First-principles data

r2SCAN+U predicts that Ti2V2O7 in C2/m has a density of 3.86 g/cm³ and a formation energy with respect to competing phases of 89 meV/atom.
G₀W₀@r2SCAN predicts that Ni2Si3 in P6_3/mmc has an inelastic lifetime τ of 2 eV electrons in the G0W0 approximation of 15.3 fs, an inelastic mean free path of electrons at 2 eV from one-shot GW of 10.0 nm, an inelastic mean free path of electrons at 5 eV from one-shot GW of 2.79 nm, a G0W0 hole lifetime at 2 eV of 13.2 fs and an inelastic mean free path (IMFP) of 2 eV holes from G₀W₀ of 3.0 nm.
r2SCAN+DMFT at 600 K with a fixed double counting, paramagnetic, from the conductivity under 0.5 eV predicts that HoFe3B2 in P6/mmm (double counting: fixed, bands: r2scan, kelvin: 600, wavelength: 5000) has an effective plasma frequency ω_p from the DMFT optical spectral weight below 0.5 eV of 4.56 eV.
HSE06+D3 predicts that Er3Ga5O12 in Ia-3d has a mean atomic volume of 11.1 Å^3/atom. Measurements on it find a volume of 11.50 Å³/atom (diffraction).
r²SCAN predicts that a (111) slab of ordered Hf0.5Zr0.5W2 in F-43m has a surface energy γ of 3.33 J/m^2.
r²SCAN gives a (10-11) slab of Mo3N2 in R-3m a surface energy γ of 2.65 J/m^2.
r2SCANh predicts that CdBeSe2 in Pna2_1 has a magnetic moment of 0.00 Bohr magnetons per atom.
r²SCAN predicts that the (01-15) surface of MgAg3In3 in R3m has a surface energy γ of 0.61 J/m^2.
r²SCAN predicts that SrZnSn in P6_3/mmc has a magnetic moment of 0.00 Bohr magnetons per atom.
r²SCAN gives ordered AgIn0.5Al0.5Te2 in I-4 a modulus of elasticity in shear of 16 GPa and an E-modulus of 42 GPa.
r²SCAN predicts that BaZnSb2 in I4/mmm has a calculated energy band gap of 0.00 eV.
HSE06+D3 predicts that DySbTe3 in R3m has a mean atomic volume of 30.9 Å^3/atom.